Computed values

With TPSS, we obtain for Sc5GaAs6 [P4/mmm] a cell volume per atom of 20.6 Å³ per atom.

Calculations on Mn3Co4Al [Cmmm] with MACE-MPA-0 (machine-learned potential) yield a cell volume per atom of 11.8 Å³ per atom.

With PBEsol, we obtain for TaNb2N3 [Immm] a cell volume per atom of 10.5 Å³ per atom.

With HSE06, we obtain for VPt4Si5 [P3m1] (+2.4% biaxial strain in the (0001) plane) a cell volume per atom of 16.5 Å³ per atom.

With rVV10, we obtain for Pb4H6Cl10Si4 [P-1] a cell volume per atom of 25.2 Å³ per atom.

With PBEsol, we obtain for SnPb5Se5Te [P3m1] a cell volume per atom of 28.7 Å³ per atom.

Calculations on In3Ga4P3Sb4 [R3m] with r²SCAN yield a cell volume per atom of 27.6 Å³ per atom.

With HSE06, we obtain for NaSrHgBi [F-43m] a cell volume per atom of 31.1 Å³ per atom.

Calculations on Fe4CoAl2 [R-3m] (at 4 gigapascals) with PBEsol yield a cell volume per atom of 11.0 Å³ per atom.

With LDA, we obtain for CdZnTe2 [P3m1] a cell volume per atom of 30.7 Å³ per atom.

Calculations on LuOH [F-43m] with PBEsol+D3(BJ) yield a cell volume per atom of 11.0 Å³ per atom.

With MACE-MPA-0 (machine-learned potential), we obtain for CdZn4O5 [I4/mmm] ((001) in-plane biaxial strain of +2%) a cell volume per atom of 11.2 Å³ per atom.

With PBEsol, we obtain for Cd3Se2Te [P31m] a cell volume per atom of 30.2 Å³ per atom.

Calculations on MgCdZn2O4 [R3m] ((11-20) in-plane biaxial strain of +3%) with LDA yield a cell volume per atom of 12.8 Å³ per atom.

With vdW-DF-cx, we obtain for YFe2Al2 [I4/mmm] a cell volume per atom of 15.9 Å³ per atom.

With PET-OMat-S (machine-learned potential), we obtain for Hf3C2 [P4/mbm] a cell volume per atom of 13.6 Å³ per atom.

Calculations on Y4Au3Zn [P4/mmm] with HSE06 yield a cell volume per atom of 23.2 Å³ per atom.

With r²SCAN, we obtain for Co2N [P42/mnm] a cell volume per atom of 9.0 Å³ per atom. As measured, Co2N (Pnnm) has a volume of 9.52 Å³/atom (diffraction).

Calculations on BaCu4As2 [R-3m] ((0001) in-plane biaxial strain of -0.8%) with PBEsol yield a cell volume per atom of 17.2 Å³ per atom. Measurements on unstrained BaCu4As2 (R-3m) find a volume of 18.09 Å³/atom (diffraction).

With PBEsol, we obtain for GeSiO4 [P-421m] a cell volume per atom of 8.6 Å³ per atom.

Calculations on Mn4CoIr7Al4 [P-43m] with SevenNet-0 (machine-learned potential) yield a cell volume per atom of 13.8 Å³ per atom.

Calculations on Sc3S4 [C2/m] with PET-OMat-S (machine-learned potential) yield a cell volume per atom of 20.3 Å³ per atom.

With HISS, we obtain for Zr2O [P42/mnm] a cell volume per atom of 15.8 Å³ per atom.

Calculations on Ti2PtNiSi2 [R3m] with SCAN+rVV10 yield a cell volume per atom of 15.3 Å³ per atom.